{"compound": "ordered Hf0.5Ti0.5C", "space_group": "R-3m", "system": "Ta at the Ti position, 1 out of 7", "method": "DFT-LDA", "unit cell dimension a [Å]": 3.141, "c-axis length [Å]": 15.35, "mean dopant–neighbour distance over the 6 closest atoms [Å]": 2.191, "atomic volume change ΔΩ/Ω_0 [%]": 0.649}
{"compound": "Bi2Sb4Se2Te7", "space_group": "Cm", "method": "PBE+D3(BJ)", "unit cell dimension a [Å]": 22.11, "length of lattice vector b [Å]": 4.255, "c-axis length [Å]": 10.19, "volumetric mass density [g/cm³]": 6.975, "mean nearest-neighbor separation [Å]": 2.984, "conventional unit cell angle β [°]": 103.8}
{"compound": "Ta3SbO10", "space_group": "Pmm2", "method": "GGA-PBEsol", "unit cell dimension a [Å]": 3.853, "length of lattice vector b [Å]": 3.854, "c-axis length [Å]": 13.03}
{"compound": "Re2GaCsO6", "space_group": "P4/mmm", "method": "GGA-PBEsol", "unit cell dimension a [Å]": 5.918, "c-axis length [Å]": 3.773}
{"compound": "B-Ta2O5", "method": "GGA-PBEsol", "unit cell dimension a [Å]": 12.84, "length of lattice vector b [Å]": 4.872, "c-axis length [Å]": 5.528, "conventional unit cell angle β [°]": 103.7, "measured": "a = 12.785, b = 4.854, c = 5.528 Å (X-ray powder diffraction, on the paper's own axes)"}
{"compound": "CeO2", "space_group": "I4_1/amd", "method": "DFT-LDA", "unit cell dimension a [Å]": 4.230, "c-axis length [Å]": 11.61, "volumetric mass density [g/cm³]": 5.505, "mean nearest-neighbor separation [Å]": 2.207, "min. internuclear distance [Å]": 2.207, "measured": "CeO2 (cubic, Fm-3m): density 7.13 g/cm³ (polycrystal, 294 K)"}
{"compound": "ScAl2Ga3As6", "space_group": "P31m", "system": "Ti substituting for Al, 1 in 6", "method": "GGA-PBEsol", "unit cell dimension a [Å]": 7.084, "c-axis length [Å]": 6.628, "mean dopant–neighbour distance over the 4 closest atoms [Å]": 2.467, "atomic volume change ΔΩ/Ω_0 [%]": 0.619}
{"compound": "V2Mn2O7", "space_group": "C2/m", "method": "GGA-PBEsol", "remark": "doubtful: this method may have relaxed the cell to another structure than the given one", "unit cell dimension a [Å]": 6.243, "length of lattice vector b [Å]": 8.628, "c-axis length [Å]": 5.008, "volumetric mass density [g/cm³]": 4.066, "mean nearest-neighbor separation [Å]": 1.795, "conventional unit cell angle β [°]": 101.4, "measured": "a = 6.71, b = 8.726, c = 4.97 Å (on the paper's own axes), density 3.79 g/cm³ (thortveitite type, pycnometry)"}
{"compound": "ordered Mg0.5Zn0.5Te", "space_group": "P-4m2", "system": "As at the Te position, 1 out of 16", "method": "r2SCAN meta-GGA", "unit cell dimension a [Å]": 4.405, "c-axis length [Å]": 6.311, "mean dopant–neighbour distance over the 4 closest atoms [Å]": 2.493, "atomic volume change ΔΩ/Ω_0 [%]": -1.477}
{"compound": "ordered CdCl1.5Br0.5", "space_group": "P3m1", "system": "Se at the Br position, 1 out of 4", "method": "PBE+D3(BJ)", "unit cell dimension a [Å]": 3.859, "c-axis length [Å]": 12.06, "mean dopant–neighbour distance over the 3 closest atoms [Å]": 2.725, "atomic volume change ΔΩ/Ω_0 [%]": -0.365}
{"compound": "Al2InBSb4", "space_group": "R3m", "system": "Be at the B position, 1 out of 4", "method": "DFT-LDA", "unit cell dimension a [Å]": 4.210, "c-axis length [Å]": 42.20, "mean dopant–neighbour distance over the 4 closest atoms [Å]": 2.526, "atomic volume change ΔΩ/Ω_0 [%]": 0.317}
{"compound": "Zn2STe", "space_group": "P3m1", "method": "GGA-PBEsol", "unit cell dimension a [Å]": 4.032, "c-axis length [Å]": 6.634, "volumetric mass density [g/cm³]": 5.164, "mean nearest-neighbor separation [Å]": 2.399, "min. internuclear distance [Å]": 2.313}
{"compound": "CuAgS", "space_group": "Pnma", "system": "Cd at the Ag position, 1 out of 8", "method": "GGA-PBE", "unit cell dimension a [Å]": 8.762, "length of lattice vector b [Å]": 3.975, "c-axis length [Å]": 6.704, "mean dopant–neighbour distance over the 2 closest atoms [Å]": 2.665, "atomic volume change ΔΩ/Ω_0 [%]": 4.745}
{"compound": "WCoP", "space_group": "Pnma", "method": "GGA-PBE", "unit cell dimension a [Å]": 5.790, "length of lattice vector b [Å]": 3.758, "c-axis length [Å]": 6.755, "volumetric mass density [g/cm³]": 12.37, "mean nearest-neighbor separation [Å]": 2.256, "min. internuclear distance [Å]": 2.192}
{"compound": "LiCl", "space_group": "Immm", "system": "S at the Cl position, 1-in-16 doping, with +1.6% equibiaxial strain parallel to (110)", "method": "GGA-PBEsol", "unit cell dimension a [Å]": 3.592, "length of lattice vector b [Å]": 3.636, "c-axis length [Å]": 5.142, "mean dopant–neighbour distance over the 6 closest atoms [Å]": 2.578, "atomic volume change ΔΩ/Ω_0 [%]": 1.168}
{"compound": "HfSnSi2O8", "space_group": "I-4m2", "system": "V substituting for Sn, 1 in 4", "method": "GGA-PBE", "unit cell dimension a [Å]": 6.600, "c-axis length [Å]": 6.015, "mean dopant–neighbour distance over the 8 closest atoms [Å]": 2.131, "atomic volume change ΔΩ/Ω_0 [%]": -1.269}
{"compound": "Sn2CuAgNi4", "space_group": "R-3m", "system": "Mn at the Ni position (next to 3 Ag, 1 Cu, 6 Ni and 4 Sn), x_Mn = 6.25%", "method": "GGA-PBE", "unit cell dimension a [Å]": 4.312, "c-axis length [Å]": 21.34, "mean dopant–neighbour distance over the 14 closest atoms [Å]": 2.857, "atomic volume change ΔΩ/Ω_0 [%]": 1.085}
{"compound": "alpha-YC2", "method": "r2SCAN meta-GGA", "unit cell dimension a [Å]": 3.677, "c-axis length [Å]": 6.182, "volumetric mass density [g/cm³]": 4.487, "mean nearest-neighbor separation [Å]": 1.678, "min. internuclear distance [Å]": 1.296, "measured": "a = 3.661, c = 6.173 Å (CaC2 type), density 4.58 g/cm³ (X-ray density)"}
{"compound": "ordered Ge0.125Si0.875", "space_group": "R3m", "system": "Ga at the Si position (site 1 of 7), 1 out of 28", "method": "GGA-PBEsol", "unit cell dimension a [Å]": 3.860, "c-axis length [Å]": 38.01, "mean dopant–neighbour distance over the 4 closest atoms [Å]": 2.402, "atomic volume change ΔΩ/Ω_0 [%]": 0.384}
{"compound": "α-Si3N4", "system": "S at the N position (site 4 of 4), 1 out of 16", "method": "GGA-PBEsol", "unit cell dimension a [Å]": 7.851, "c-axis length [Å]": 5.674, "mean dopant–neighbour distance over the 3 closest atoms [Å]": 2.173, "atomic volume change ΔΩ/Ω_0 [%]": 2.666}
{"compound": "cubic SrF2", "space_group": "Fm-3m", "system": "Ag substituting for Sr, 1 in 8", "method": "r2SCAN meta-GGA", "unit cell dimension a [Å]": 5.758, "mean dopant–neighbour distance over the 8 closest atoms [Å]": 2.425, "atomic volume change ΔΩ/Ω_0 [%]": -2.067}
{"compound": "Ag2S", "space_group": "P4_32_12", "method": "r2SCAN meta-GGA", "unit cell dimension a [Å]": 4.501, "c-axis length [Å]": 11.93, "volumetric mass density [g/cm³]": 6.812, "mean nearest-neighbor separation [Å]": 2.531, "min. internuclear distance [Å]": 2.531, "measured": "Ag2S (argentite): density 7.04 g/cm³ (given as specific gravity, natural mineral)"}
{"compound": "MoTiN2", "space_group": "P6_3/mmc", "system": "Fe at the Ti position, 1 out of 8", "method": "GGA-PBEsol", "unit cell dimension a [Å]": 2.822, "c-axis length [Å]": 11.05, "mean dopant–neighbour distance over the 6 closest atoms [Å]": 2.131, "atomic volume change ΔΩ/Ω_0 [%]": -1.103}
{"compound": "As2S3", "space_group": "C2/m", "system": "Sn substituting for As (3-fold site), 25% Sn", "method": "r2SCAN+D3(BJ)", "unit cell dimension a [Å]": 13.15, "length of lattice vector b [Å]": 3.570, "c-axis length [Å]": 9.610, "mean dopant–neighbour distance over the 3 closest atoms [Å]": 2.597, "atomic volume change ΔΩ/Ω_0 [%]": 3.578}
{"compound": "MoZrN2", "space_group": "P-6m2", "system": "O at the N position, 1 out of 18", "method": "r2SCAN meta-GGA", "unit cell dimension a [Å]": 2.989, "c-axis length [Å]": 5.680, "mean dopant–neighbour distance over the 7 closest atoms [Å]": 2.334, "atomic volume change ΔΩ/Ω_0 [%]": 0.296}
{"compound": "wurtzite-stannite Cu2CdGeS4", "space_group": "Pmn21", "method": "GGA-PBE", "unit cell dimension a [Å]": 7.774, "length of lattice vector b [Å]": 6.614, "c-axis length [Å]": 6.352, "measured": "a = 7.702, b = 6.549, c = 6.293 Å (orthorhombic wurtzite-like, diffraction, on the paper's own axes)"}
{"compound": "InGaN2", "space_group": "R-3m", "method": "r2SCAN meta-GGA", "unit cell dimension a [Å]": 3.143, "c-axis length [Å]": 15.48, "volumetric mass density [g/cm³]": 7.997, "mean nearest-neighbor separation [Å]": 2.194, "min. internuclear distance [Å]": 2.159}
{"compound": "ZrNiSi2", "space_group": "Pmn21", "method": "GGA-PBEsol", "unit cell dimension a [Å]": 3.848, "length of lattice vector b [Å]": 5.639, "c-axis length [Å]": 5.173, "volumetric mass density [g/cm³]": 6.098, "mean nearest-neighbor separation [Å]": 2.442, "min. internuclear distance [Å]": 2.343}
{"compound": "NbO2", "space_group": "I4_1/a", "system": "Sb at the Nb position, 1 out of 8", "method": "GGA-PBEsol", "unit cell dimension a [Å]": 9.645, "c-axis length [Å]": 6.138, "mean dopant–neighbour distance over the 6 closest atoms [Å]": 2.187, "atomic volume change ΔΩ/Ω_0 [%]": 3.417}
{"compound": "AlInZnO4", "space_group": "Imma", "method": "GGA-PBEsol", "unit cell dimension a [Å]": 5.906, "length of lattice vector b [Å]": 6.110, "c-axis length [Å]": 8.574, "volumetric mass density [g/cm³]": 5.822, "mean nearest-neighbor separation [Å]": 1.972, "mean In–neighbor distance (6 nearest neighbors) [Å]": 2.136}
{"compound": "GeSi2O6", "space_group": "C2", "system": "N at the O position (site 1 of 3), x_N = 2.78%", "method": "GGA-PBE", "unit cell dimension a [Å]": 8.813, "length of lattice vector b [Å]": 5.010, "c-axis length [Å]": 5.578, "mean dopant–neighbour distance over the 2 closest atoms [Å]": 1.780, "atomic volume change ΔΩ/Ω_0 [%]": 0.395}
{"compound": "MoSeS", "space_group": "P-3m1", "system": "Bi at the Mo position (next to 6 S), 1 out of 12", "method": "PBE+D3(BJ)", "unit cell dimension a [Å]": 3.283, "c-axis length [Å]": 24.56, "mean dopant–neighbour distance over the 6 closest atoms [Å]": 2.704, "atomic volume change ΔΩ/Ω_0 [%]": 3.488}